Calculated properties

compound & symmetry & functional & r2SCAN gap without SOC [eV] & measured \\
\hline
Y$_{12}$Si$_5$S$_{28}$ & P1 & r²SCAN & 2.11 & Y6Si2.5S14 (alloy, hexagonal, P63): band gap 2.4 eV \\
cysteine & P2$_1$2$_1$2$_1$ & r²SCAN & 5.12 & optical gap 4.62 eV (powder, UV transmission in KBr pellet) \\
C8H17N5O2 & P-1 & r²SCAN & 4.31 & - \\
La$_2$BiF$_{11}$ & Ibam & r²SCAN & 2.21 & - \\
CuC$_8$H$_{16}$S$_4$Br & I4 & r²SCAN & 2.61 & - \\
SrPd(PO$_4$)$_2$ & P$\bar{3}$ & r²SCAN & 2.13 & - \\
MgSn$_2$Te$_3$ & Fddd & r²SCAN & 0.57 & - \\
Ra$_2$RhNbO$_6$ & Fm$\bar{3}$m & r²SCAN & 1.23 & - \\
molybdenum trioxide & Pnma & r²SCAN & 2.09 & band gap 3.2 eV (orthorhombic alpha-MoO3) \\
Cs$_4$TeO$_5$ & I4 & r²SCAN & 2.44 & - \\
weberite-type Na$_2$Te$_2$O$_7$ & - & r²SCAN & 1.61 & - \\
AgIn2SbTe2 & I-4m2 & r²SCAN & 0.14 & - \\